At the Boltzmann equation in the hybrid HSE06 level, CsBaCuO2 (space group Pnma) (temperature: 300) shows an average lattice thermal conductivity at room temperature from the Boltzmann transport equation (HSE06) of 1.60 W/m-K, a phonon thermal conductivity κ_ph in the direction where it is lowest, from the Boltzmann equation with HSE06 at room temperature of 1.34 W/m-K, a max/min LTC anisotropy at room temperature (DFT-HSE06 + BTE) of 1.29, a HSE06 average phonon linewidth-to-frequency ratio at room temperature of 4.3 % and a HSE06 coherence fraction κ_C/(κ_P + κ_C) at room temperature of 15 %.
According to Boltzmann equation in the hybrid HSE06, 3C-AlN (temperature: 300, grain: 20) has an average lattice thermal conductivity at room temperature from the Boltzmann transport equation (HSE06) of 313.58 W/m-K, a phonon thermal conductivity κ_ph in the direction where it is lowest, from the Boltzmann equation with HSE06 at room temperature of 313.58 W/m-K, a max/min LTC anisotropy at room temperature (DFT-HSE06 + BTE) of 1.00, a phonon ⟨Γ/ω⟩ at room temperature (HSE06, BTE) of 0.18 %, a fractional contribution of the wave-like channel to κ_ph at room temperature (BTE, HSE06 force constants) of 0.57 % and a HSE06 mean lattice thermal conductivity κ_lat at room temperature including boundary scattering in 20 nm grains of 39.9 W/m-K. As measured, AlN (P63mc) has a thermal conductivity of 285 W/(m K) (295 K).
At the Boltzmann equation in the hybrid HSE06 level, AcZnAsO (space group P4/nmm) (temperature: 300) shows an average lattice thermal conductivity at room temperature from the Boltzmann transport equation (HSE06) of 6.12 W/m-K, a HSE06 lattice thermal conductivity along the least conductive direction at room temperature of 2.44 W/m-K, a κ_L,max/κ_L,min (HSE06, 300 K) of 3.3, a HSE06 average phonon linewidth-to-frequency ratio at room temperature of 1.6 % and a fractional contribution of the wave-like channel to κ_ph at room temperature (BTE, HSE06 force constants) of 1.49 %.
At the Boltzmann equation in the hybrid HSE06 level, chalcopyrite ZnGeN2 (temperature: 300) shows an average lattice thermal conductivity at room temperature from the Boltzmann transport equation (HSE06) of 65.46 W/m-K, a HSE06 lattice thermal conductivity along the least conductive direction at room temperature of 63.0 W/m-K, a max/min LTC anisotropy at room temperature (DFT-HSE06 + BTE) of 1.12, a phonon ⟨Γ/ω⟩ at room temperature (HSE06, BTE) of 0.64 % and a fractional contribution of the wave-like channel to κ_ph at room temperature (BTE, HSE06 force constants) of 0.46 %.
At the Boltzmann equation in the hybrid HSE06 level, Mo2O3 (space group Pbcn) (temperature: 300) (remark: without scattering by spins) shows an average lattice thermal conductivity at room temperature from the Boltzmann transport equation (HSE06) of 11.12 W/m-K, a phonon thermal conductivity κ_ph in the direction where it is lowest, from the Boltzmann equation with HSE06 at room temperature of 10.70 W/m-K and a max/min LTC anisotropy at room temperature (DFT-HSE06 + BTE) of 1.11.
At the Boltzmann equation in the hybrid HSE06 level, Na7BiMg2HgTeO12 (space group P2) (temperature: 300) shows an average lattice thermal conductivity at room temperature from the Boltzmann transport equation (HSE06) of 2.08 W/m-K, a phonon thermal conductivity κ_ph in the direction where it is lowest, from the Boltzmann equation with HSE06 at room temperature of 1.74 W/m-K, a max/min LTC anisotropy at room temperature (DFT-HSE06 + BTE) of 1.40, a phonon ⟨Γ/ω⟩ at room temperature (HSE06, BTE) of 3.34 % and a fractional contribution of the wave-like channel to κ_ph at room temperature (BTE, HSE06 force constants) of 21.24 %.
At the Boltzmann equation in the hybrid HSE06 level, the cesium cadmium telluride Cs2Cd3Te4 (space group Ibam) (temperature: 300) shows an average lattice thermal conductivity at room temperature from the Boltzmann transport equation (HSE06) of 0.34 W/m-K, a phonon thermal conductivity κ_ph in the direction where it is lowest, from the Boltzmann equation with HSE06 at room temperature of 0.23 W/m-K, a max/min LTC anisotropy at room temperature (DFT-HSE06 + BTE) of 1.77, a phonon ⟨Γ/ω⟩ at room temperature (HSE06, BTE) of 4.80 % and a fractional contribution of the wave-like channel to κ_ph at room temperature (BTE, HSE06 force constants) of 27.52 %.
According to Boltzmann equation in the hybrid HSE06, Cs2CuTaSe4 (space group Fddd) (temperature: 300) has an average lattice thermal conductivity at room temperature from the Boltzmann transport equation (HSE06) of 0.38 W/m-K, a phonon thermal conductivity κ_ph in the direction where it is lowest, from the Boltzmann equation with HSE06 at room temperature of 0.20 W/m-K, a max/min LTC anisotropy at room temperature (DFT-HSE06 + BTE) of 3.59, a HSE06 average phonon linewidth-to-frequency ratio at room temperature of 6.2 % and a HSE06 coherence fraction κ_C/(κ_P + κ_C) at room temperature of 26 %.
According to Boltzmann equation in the hybrid HSE06, the sodium copper oxide NaCuO2 (space group Cmcm) (temperature: 300) has an average lattice thermal conductivity at room temperature from the Boltzmann transport equation (HSE06) of 7.32 W/m-K, a HSE06 lattice thermal conductivity along the least conductive direction at room temperature of 2.70 W/m-K, a κ_L,max/κ_L,min (HSE06, 300 K) of 5.7, a HSE06 average phonon linewidth-to-frequency ratio at room temperature of 3.6 % and a fractional contribution of the wave-like channel to κ_ph at room temperature (BTE, HSE06 force constants) of 6.16 %.
At the Boltzmann equation in the hybrid HSE06 level, the copper tantalum oxide Cu2Ta4O11 (space group C2/c) (temperature: 300) shows an average lattice thermal conductivity at room temperature from the Boltzmann transport equation (HSE06) of 2.55 W/m-K, a phonon ⟨Γ/ω⟩ at room temperature (HSE06, BTE) of 2.87 % and a fractional contribution of the wave-like channel to κ_ph at room temperature (BTE, HSE06 force constants) of 24.99 %.
At the Boltzmann equation in the hybrid HSE06 level, Ge3SiO8 (space group Cmmm) (temperature: 300) shows an average lattice thermal conductivity at room temperature from the Boltzmann transport equation (HSE06) of 39.76 W/m-K, a phonon thermal conductivity κ_ph in the direction where it is lowest, from the Boltzmann equation with HSE06 at room temperature of 33.98 W/m-K, a max/min LTC anisotropy at room temperature (DFT-HSE06 + BTE) of 1.42, a phonon ⟨Γ/ω⟩ at room temperature (HSE06, BTE) of 0.79 % and a fractional contribution of the wave-like channel to κ_ph at room temperature (BTE, HSE06 force constants) of 1.28 %.
At the Boltzmann equation in the hybrid HSE06 level, MgMn2Se2S (space group P3m1) (temperature: 300) (remark: without scattering by spins) shows an average lattice thermal conductivity at room temperature from the Boltzmann transport equation (HSE06) of 8.44 W/m-K, a phonon thermal conductivity κ_ph in the direction where it is lowest, from the Boltzmann equation with HSE06 at room temperature of 5.82 W/m-K and a max/min LTC anisotropy at room temperature (DFT-HSE06 + BTE) of 1.68.
According to Boltzmann equation in the hybrid HSE06, La2Ti2O7 (space group P21) (temperature: 300) has an average lattice thermal conductivity at room temperature from the Boltzmann transport equation (HSE06) of 1.80 W/m-K, a phonon thermal conductivity κ_ph in the direction where it is lowest, from the Boltzmann equation with HSE06 at room temperature of 1.09 W/m-K, a max/min LTC anisotropy at room temperature (DFT-HSE06 + BTE) of 2.13, a phonon ⟨Γ/ω⟩ at room temperature (HSE06, BTE) of 3.65 % and a fractional contribution of the wave-like channel to κ_ph at room temperature (BTE, HSE06 force constants) of 47.55 %.
According to Boltzmann equation in the hybrid HSE06, ZrCuSiAs-type LaZnAsO (temperature: 300) has an average lattice thermal conductivity at room temperature from the Boltzmann transport equation (HSE06) of 6.06 W/m-K, a HSE06 lattice thermal conductivity along the least conductive direction at room temperature of 2.95 W/m-K, a κ_L,max/κ_L,min (HSE06, 300 K) of 2.6, a HSE06 average phonon linewidth-to-frequency ratio at room temperature of 1.9 % and a fractional contribution of the wave-like channel to κ_ph at room temperature (BTE, HSE06 force constants) of 2.00 %.
At the Boltzmann equation in the hybrid HSE06 level, SiB2O5 (space group P2_1) (temperature: 300) shows an average lattice thermal conductivity at room temperature from the Boltzmann transport equation (HSE06) of 20.55 W/m-K, a HSE06 lattice thermal conductivity along the least conductive direction at room temperature of 14.2 W/m-K, a max/min LTC anisotropy at room temperature (DFT-HSE06 + BTE) of 2.04, a phonon ⟨Γ/ω⟩ at room temperature (HSE06, BTE) of 0.49 % and a fractional contribution of the wave-like channel to κ_ph at room temperature (BTE, HSE06 force constants) of 1.88 %.
At the Boltzmann equation in the hybrid HSE06 level, ordered LaGa0.5Al0.5O3 (space group P2_1/c) (temperature: 300) shows an average lattice thermal conductivity at room temperature from the Boltzmann transport equation (HSE06) of 4.48 W/m-K, a phonon thermal conductivity κ_ph in the direction where it is lowest, from the Boltzmann equation with HSE06 at room temperature of 3.86 W/m-K, a max/min LTC anisotropy at room temperature (DFT-HSE06 + BTE) of 1.32, a phonon ⟨Γ/ω⟩ at room temperature (HSE06, BTE) of 2.97 % and a fractional contribution of the wave-like channel to κ_ph at room temperature (BTE, HSE06 force constants) of 17.81 %.